Computed values

When Rb<sub>2</sub>SrCdSb<sub>2</sub> in P-4m2 is calculated with DD-PBE0, the calculated minimum vertical band gap is 1.225 eV. When Mg<sub>2</sub>SnS<sub>4</sub> in Fd-3m is calculated with LAK, the calculated minimum vertical band gap is 1.362 eV. In experiments on Mg2SnS4 (orthorhombic, Pnma), the band gap is 2.05 eV (approximate). When W3S2Se4 in P3m1 (+1.5% uniaxial strain along [11-20], other dimensions held) is calculated with optB88-vdW, the calculated minimum vertical band gap is 0.855 eV. When ZrSiS<sub>4</sub> in I4<sub>1</sub>/amd is calculated with HSE06, the calculated minimum vertical band gap is 2.710 eV. We ran HSE06 on chalcopyrite AgGaS2 in I-42d (+0.8% biaxial strain in the (110) plane) and found that its calculated minimum vertical band gap is 2.243 eV, its hole effective mass (harmonic mean over directions) is 0.567 m_0, its ΔE vs. the undeformed cell is 0.823 meV atom⁻¹ and its ⟨σ<sub>∥</sub>⟩ (tension positive) is 0.845 GPa. Experimentally, unstrained AgGaS2 (I-42d) has a band gap of 2.62 eV (298 K). We ran rev-vdW-DF2 on HfPtS3Te in P3m1 (remark: doubtful: the gap is so narrow that the bands may be crossed or inverted) and found that its calculated minimum vertical band gap is 0.873 eV. When chalcopyrite copper gallium diselenide in I-42d is calculated with PBE0, the calculated minimum vertical band gap is 1.970 eV and the median energy of optical transitions is 6.305 eV. Measurements on it find a band gap of 1.68 eV (chalcopyrite, 300 K). We ran HSE06 on CuPO<sub>3</sub> in P4<sub>2</sub>/mnm and found that its calculated minimum vertical band gap is 2.404 eV. We ran r2SCAN+D3(BJ) on Sn<sub>3</sub>Pt<sub>2</sub>S<sub>10</sub> in P-3m1 and found that its calculated minimum vertical band gap is 1.436 eV. When GaSe2 in P1 (+1.6% uniaxial strain along [100]) is calculated with r2SCAN, the calculated minimum vertical band gap is 1.073 eV. When Ba<sub>2</sub>SiSSe<sub>3</sub> in P2<sub>1</sub>/m is calculated with HSE06, the calculated minimum vertical band gap is 3.354 eV. We ran LDA on C<sub>4</sub>H<sub>7</sub>BrINTe<sub>2</sub> in Cc (ε = +2% along [001], all other strain components zero) (remark: doubtful: a control may not isolate what it is meant to, or may not be quite as described) and found that its calculated minimum vertical band gap is 1.766 eV. We ran OFR2 on LaF3 in P63/m and found that its calculated minimum vertical band gap is 6.876 eV. Experimentally, LaF3 (P-3c1) has a band gap of 10.0 eV (approximate value). We ran LDA on Na<sub>2</sub>HgSnSe<sub>4</sub> in I-42m and found that its calculated minimum vertical band gap is 1.273 eV. We ran BLYP on scandium dioxide (ScO<sub>2</sub>) in C2/m and found that its calculated minimum vertical band gap is 3.585 eV. We ran HSE06+D3 on C<sub>7</sub>H<sub>8</sub>Cl<sub>2</sub>O<sub>4</sub> in C2 and found that its calculated minimum vertical band gap is 5.352 eV. We ran HSE06 on W2TiSe6 in P-6m2 (remark: doubtful: the gap is so narrow that the bands may be crossed or inverted) and found that its calculated minimum vertical band gap is 1.318 eV. We ran HSE06+D3 on C<sub>6</sub>H<sub>4</sub>N<sub>2</sub>O<sub>4</sub> in P2<sub>1</sub>/c (under an applied pressure of 1.5 GPa) and found that its calculated minimum vertical band gap is 3.398 eV. When B-Ta2O5 in C2/c (+2.25% uniaxial strain along [100]) is calculated with HSE06, the calculated minimum vertical band gap is 4.690 eV, the ΔE vs. the undeformed cell is 4.928 meV atom⁻¹ and the tension-positive uniaxial stress is 6.017 GPa. Experimentally, unstrained Ta2O5 (Amm2) has a band gap of 4.0 eV (powder, diffuse reflectance). When La<sub>4</sub>Y<sub>3</sub>AlO<sub>12</sub> in P-1 (+2.4% (100) biaxial strain, out-of-plane dimension fixed) is calculated with HSE06, the calculated minimum vertical band gap is 5.880 eV. When Sr2AlNbO6 in Fm-3m (+3% biaxial strain in the (001) plane) is calculated with M06-2X, the calculated minimum vertical band gap is 7.768 eV. We ran HSE06 on SnF2 in P4/nmm and found that its calculated minimum vertical band gap is 4.072 eV. We ran HSE06+D3 on C<sub>18</sub>H<sub>12</sub>N<sub>4</sub> in P-1 (+3% (001) biaxial strain, out-of-plane dimension fixed) and found that its calculated minimum vertical band gap is 2.452 eV. When Ba<sub>2</sub>CaSeO<sub>6</sub> in Fm-3m is calculated with PBEsol, the calculated minimum vertical band gap is 2.362 eV.